Q: What does DFT (PBE) give for Gd(OH)3 (P63/m)?
A: The volume is 9.3 Å³/atom.
As measured, it has a volume of 9.00 Å³/atom (diffraction).

Q: What does r2SCAN meta-GGA give for CeNi₂B₂C (I4/mmm, #139)?
A: The volume is 11.1 Å³/atom.

Q: What does r2SCAN+rVV10 give for GeC₆F₃ (P1, #1) (non-spin-polarized)?
A: The volume is 12.8 Å³/atom.

Task: estimate the r2SCAN+U result for LaYNi₂O₆ (R3, #146).
Answer: volume 11.0 Å³/atom

Q: What does r2SCAN+rVV10 give for CsSnAs (P6₃mc, #186)?
A: The volume is 35.3 Å³/atom.

Task: estimate the r2SCAN meta-GGA result for Ba7Rh13 (P-3m1).
Answer: volume 21.3 Å³/atom

Q: What does r2SCAN+rVV10 give for orthorhombic CsPbCl3 (Pnma)?
A: The volume is 34.6 Å³/atom.
In the lab, CsPbCl3 (Pm-3m) shows a volume of 35.22 Å³/atom (diffraction).

Task: estimate the r2SCAN meta-GGA result for EuSi(PO₄)₂ (P-3, #147).
Answer: volume 11.3 Å³/atom